DFT results

(001) K5(CN2)2Br surface (space group #139) / r2SCAN+rVV10 / ionization potential: 1.53 eV
(211) SiS2 surface (space group #224) / DFT (r2SCAN) / surface energy: 0.04 J/m²
CuTcO4 (space group P63mc), (11-20) surface / r2SCAN+U+rVV10 / surface energy: 0.36 J/m²
LiMgCl3 (lithium magnesium chloride) (space group #161), ion: Mn2+ / a hybrid's calculation of manganese's light (HSE06 ΔSCF on r2SCAN+U's structure, scaled to measurement) / energy of Mn²⁺'s emission: 2.09 eV
Rb2Ga7Te (rubidium gallium telluride) (space group #166) / r2SCAN+rVV10 / density: 4.62 g/cm³ / energy above competing phases: 36 meV/atom / cohesive energy: 2.87 eV/atom / states at Fermi level: 0.15 per eV per atom
ordered CrSe0.25S0.75 (space group #139) / r2SCAN+rVV10 / formation energy: -0.83 eV per atom
GdPaO4 (space group I41/amd) / hybrid DFT (HSE06) / calculated band gap: 4.44 eV
HfZn2Al (space group P4/mmm), (113) surface / DFT (r2SCAN) / work function: 4.03 eV